cubic spinel Zn2GeO4 (Fd-3m)
functional: HSE06
calculated electronic band gap: 3.47 eV
experimental value: Zn2GeO4 (R-3): band gap 4.9 eV (300 K)

CdAsP (Pna2$_1$, no. 33)
functional: an optimally tuned hybrid (PBE-based)
tuned short-range Fock exchange fraction α: 24.1 %
spatial spread of the Wannier orbital on which the hybrid functional is tuned: 3.88 Å²

intermetallic GdCoAl$_4$ (Cmcm, no. 63)
functional: r²SCAN
formation energy from the elements: -0.48 eV atom⁻¹

silver zinc gallium sulfide (AgZn$_3$GaS$_5$) (P1, no. 1)
functional: HSE06
calculated smallest direct band-gap energy E$_g$,dir: 2.91 eV

hafnium molybdenum oxide (Hf$_2$MoO$_6$) (P$\bar{1}$, no. 2), double counting: fixed, bands: pbesol, kelvin: 600
functional: PBEsol+DMFT at 600 K with a fixed double counting, paramagnetic
calculated paramagnetic-phase band gap from dynamical mean-field theory: 0.59 eV
largest persistent on-site moment along one axis in the paramagnetic DMFT solution: 1.82 μB
largest equal-time local moment along one axis in DMFT: 2.20 μB

Ti3ON (R3c)
functional: PBEsol+DMFT at 600 K, paramagnetic
ratio of the DMFT effective mass to the band mass: 1.19
Sommerfeld coefficient γ per formula unit from DMFT: 9.7 mJ/(mol K²)
DMFT local moment μ$_{loc}$ (instantaneous): 1.536 μB
long-lived local magnetic moment (DMFT): 0.09 μB
calculated paramagnetic-phase band gap from dynamical mean-field theory: 0.0 eV

zirconium molybdenum nitride (ZrMoN$_2$) (P4/mmm, no. 123), no spin
functional: r²SCAN
bulk modulus: 296 GPa

GaOF (P41212)
functional: r²SCAN
average volume per atom: 11.2 Å3/atom

La3AlS6 (Cmc21), (110) surface
functional: r²SCAN
specific surface energy: 0.57 J/m2

C15 ZrMo$_2$
functional: the RPA on formation and cohesion (on r²SCAN's orbitals)
remark: from hcp Zr
ΔE$_f$^RPA: -0.127 eV atom⁻¹
experimental value: formation enthalpy -17.4 kJ/mol (powder, high-temperature direct synthesis calorimetry)

calcium cadmium phosphide (Ca$_2$CdP$_2$) (Cmc2$_1$, no. 36)
functional: r²SCAN
energy liberated on incorporation of O$_2$: 8.57 eV per molecule
O$_2$ mass uptake (step 1): 3.1 %

sodium niobium hydride (Na$_2$NbH$_6$) (P$\bar{6}$2m, no. 189)
functional: r²SCAN
modulus of rigidity (G): 24 GPa
elastic modulus: 62 GPa

rubidium terbium oxide (RbTbO$_2$) (R$\bar{3}$m, no. 166)
functional: r²SCAN+rVV10
formation energy from the elements: -3.02 eV atom⁻¹

copper aluminum chromium sulfide (CuAlCr$_4$S$_8$) (F$\bar{4}$3m, no. 216)
functional: PBEsol+DMFT at 600 K with a fixed double counting, paramagnetic
calculated paramagnetic-phase band gap from dynamical mean-field theory: 1.0 eV
largest equal-time local moment along one axis in DMFT: 3.34 μB
long-lived local magnetic moment (DMFT): 3.12 μB

calcium thorium nitride (CaTh$_3$N$_4$) (Pm$\bar{3}$m, no. 221), (310)-oriented surface
functional: r²SCAN+rVV10
specific surface energy: 1.60 J/m2

intermetallic CuAg$_5$ (P4/mmm, no. 123)
functional: r²SCAN
calculated density: 10.22 g/cm3
energy relative to competing phases: 44 meV atom⁻¹
cohesive energy of the solid: 3.00 eV atom⁻¹
DOS(E$_F$): 0.26 per eV per atom